Computed values

## MgZnSiGeO6 (R3)
PBEsol+D3(BJ) results
remark: doubtful: it includes the strain energy of another functional's geometry
energy of mixing from MgZnSi2O6 and MgZnGe2O6 in the R3 structure: 6.835 meV/atom

## CrWB2 (Amm2), (010) surface, t_film = 9.1 Å
WC results
remark: doubtful: it includes the strain energy of another functional's geometry
surface energy: 4.15 J/m2

## MgZn2O3 (P3m1), neutral O vacancy defect (VO) (site 4 of 6), 36-atom cell, chemical potentials of the pure elements
MACE-MPA-0 (machine-learned potential) results
defect formation energy: 4.24 eV

## ordered Ge1.5Si1.5C (P3m1), neutral Si-on-C antisite (SiC) (next to 3 Ge and 1 Si), 32-atom cell, chemical potentials of the pure elements
DFT (r2SCAN) results
remark: doubtful: it includes the strain energy of another functional's geometry
defect formation energy: 0.15 eV

## InGa2AlSb2As2 (Cm)
DFT-PBE results
highest zone-centre vibration of the computed cell: 338.2 cm⁻¹
energy of mixing from InGa2AlSb4 and InGa2AlAs4 in the Cm structure: 19.17 meV/atom

## Co2FeAl (P4/mmm), (110) surface, t_film = 4.0 Å
DFT-PBE results
surface energy: 2.13 J/m2

## HfZr2N3 (Pmmn), (010) surface, t_film = 9.2 Å
DFT-PBE results
mean distance to the nearest neighbour: 2.207 Å
distance between the film's outermost nuclei: 7.045 Å
shortest distance between two atoms: 2.113 Å

## GeSb2Te4 (R3m), sheet, 2 layers
DFT (LDA) results
cleavage energy: 0.36 J/m2

## gallium phosphide (GaP)
DFT-PBE results
lattice constant a: 5.504 Å
density: 4.012 g/cm³
mean distance to the nearest neighbour: 2.383 Å
mean distance from P to its 4 nearest neighbours: 2.383 Å
experiment: a = 5.45 Å (zinc blende), density = 4.13 g/cm³ (theoretical density)

## FeAl (Pm-3m), (110) surface, 4.0 Å film
DFT-PBEsol results
mean distance to the nearest neighbour: 2.526 Å
distance between the film's outermost nuclei: 2.785 Å
shortest distance between two atoms: 2.505 Å

## In3Al2GaP3As3 (P31m)
PET-OMat-S (machine-learned potential) results
volume: 25.0 Å³/atom

## Be4TeO7 (F-43m), neutral H interstitial (H_i), 48-atom cell, chemical potentials of the pure elements
DFT-PBEsol results
remark: doubtful
defect formation energy: 0.31 eV

## RuNi2Si6 (Immm), (001) surface, t_film = 5.8 Å
DFT (r2SCAN) results
work function: 5.02 eV

## RbKGeF6 (P3m1)
DFT-PBE results
volume: 16.3 Å³/atom

## ordered MoSe0.5Te1.5 (P21/m)
r2SCAN+D3(BJ) results
lattice constant a: 6.295 Å
lattice constant b: 3.414 Å
lattice constant c: 13.89 Å

## beta-gallium oxide, (100) surface, t_film = 11.9 Å
DFT-PBEsol results
surface energy: 0.59 J/m2